WMoS4 (space group Pm), +2.4% biaxial strain in the (001) plane; PBE+D3(BJ); mean atomic volume: 18.0 A^3/atom
15R-SiC (space group R3m); Vashishta (force field); mean atomic volume: 10.3 A^3/atom [lab value: SiC (P3m1): volume 10.34 Å³/atom (diffraction)]
scandium indium nitride (ScInN$_2$) (space group R-3m, no. 166), ε$_{biax}$ = -1% in the (0001) plane; LAK; mean atomic volume: 12.2 A^3/atom
WMoS$_2$Te$_2$ (space group P-6m2, no. 187), P = 2 GPa; DFT (LDA); mean atomic volume: 19.8 A^3/atom
CoPd (space group P-6m2), -1.5% uniaxial strain along [0001]; DFT-r2SCAN; mean atomic volume: 13.0 A^3/atom
scandium indium aluminum nitride (Sc$_3$InAlN$_5$) (space group R3m, no. 160); PET-OMat-S (machine-learned potential); mean atomic volume: 11.2 A^3/atom
fluorite-type nickel disilicide, ε$_{biax}$ = -1.5% in the (111) plane; vdW-DF-C09; mean atomic volume: 13.1 A^3/atom [lab value: unstrained NiSi2 (Fm-3m): volume 13.17 Å³/atom (diffraction)]
Na2HgI4 (space group I-4), +1% biaxial strain in the (001) plane; DFT-r2SCAN; mean atomic volume: 43.9 A^3/atom
zinc-blende InSb (space group F-43m); SCAN; mean atomic volume: 34.8 A^3/atom [lab value: volume 33.98 Å³/atom (diffraction)]
monoclinic BaBiO3 (space group C2/m), -1% uniaxial strain along [010]; DFT-r2SCAN; mean atomic volume: 16.5 A^3/atom [lab value: unstrained BaBiO3 (C2/m): volume 16.35 Å³/atom (diffraction)]
SnSiO4 (space group P21), at 5 GPa; DFT-PBEsol; mean atomic volume: 11.7 A^3/atom
hexagonal-diamond germanium (space group P6$_3$/mmc, no. 194), ε$_{biax}$ = -1.2% in the (0001) plane; Tersoff (force field); mean atomic volume: 22.2 A^3/atom [lab value: unstrained Ge (Fd-3m): volume 22.63 Å³/atom (298 K, diffraction)]
C15 CaPd$_2$; DFT-r2SCAN; mean atomic volume: 18.9 A^3/atom
Nb2MoRu9 (space group P4/mmm); PET-OMat-S (machine-learned potential); mean atomic volume: 14.7 A^3/atom
SbNb$_2$PO$_{10}$ (space group Pm, no. 6); DFT-r2SCAN; mean atomic volume: 13.8 A^3/atom
Hf$_2$NbCN$_2$ (space group Imm2, no. 44); DFT-PBEsol; mean atomic volume: 11.3 A^3/atom
CdZn5S6 (space group R3m), +2% uniaxial strain along [0001]; DFT-PBEsol; mean atomic volume: 20.3 A^3/atom
HfO2 (space group P42/nmc); DFT-PBEsol; mean atomic volume: 10.8 A^3/atom [lab value: HfO2 (P21/c): volume 11.53 Å³/atom (diffraction)]
AgCuIn intermetallic (space group I4mm, no. 107), uniaxial strain ε = +1% along [001]; DFT-PBEsol; mean atomic volume: 16.5 A^3/atom
WPt6Al6 (space group Cm), -3% biaxial strain in the (001) plane; PET-OMat-S (machine-learned potential); mean atomic volume: 15.9 A^3/atom
yttrium orthoscandate (space group P2/m, no. 10), ε$_{biax}$ = -1% in the (001) plane; PET-OMAD-S+D3(BJ) (machine-learned potential); mean atomic volume: 11.8 A^3/atom
GeSi3 (space group Pmn21), -1.5% biaxial strain in the (010) plane; SevenNet-l3i5 (machine-learned potential); mean atomic volume: 20.8 A^3/atom
barium zirconium lead oxide (Ba$_2$ZrPbO$_6$) (space group P4/mmm, no. 123), ε$_{biax}$ = +1.2% in the (001) plane; SevenNet-l3i5 (machine-learned potential); mean atomic volume: 16.2 A^3/atom
tin monocarbide (space group P6$_3$mc, no. 186); PET-OMAD-S (machine-learned potential); mean atomic volume: 15.9 A^3/atom
lithium cobalt carbide (LiCo$_3$C) (space group Pm-3m, no. 221); DFT-PBE; mean atomic volume: 10.3 A^3/atom
strontium hafnium bismuth antimonide (SrHfBi$_2$Sb$_2$) (space group Aem2, no. 39), ε$_{biax}$ = +1.5% in the (100) plane; PET-MAD-S 1.6 (machine-learned potential); mean atomic volume: 30.6 A^3/atom
titanium tungsten oxide (TiWO$_5$) (space group Pmm2, no. 25), uniaxial strain ε = +0.8% along [010]; DFT-PBE; mean atomic volume: 13.6 A^3/atom
scandium indium nitride (Sc$_3$InN$_4$) (space group R-3m, no. 166), uniaxial strain ε = -1.5% along [0001]; DFT-PBEsol; mean atomic volume: 11.4 A^3/atom
AgNiAsCl (space group R3m, no. 160), ε$_{biax}$ = +0.8% in the (0001) plane; DFT-PBEsol; mean atomic volume: 17.8 A^3/atom
wurtzite magnesium monoxide; DFT-PBE; mean atomic volume: 12.2 A^3/atom [lab value: MgO (Fm-3m): volume 9.34 Å³/atom (diffraction)]
LiGaO2 (space group P4/mmm); SevenNet-l3i5+D3(BJ) (machine-learned potential); mean atomic volume: 8.4 A^3/atom [lab value: LiGaO2 (Pna21): volume 10.75 Å³/atom (diffraction)]
Ni$_3$Cu$_3$Sn$_2$ intermetallic (space group Amm2, no. 38), ε$_{biax}$ = -1.2% in the (100) plane; DFT-PBE; mean atomic volume: 13.6 A^3/atom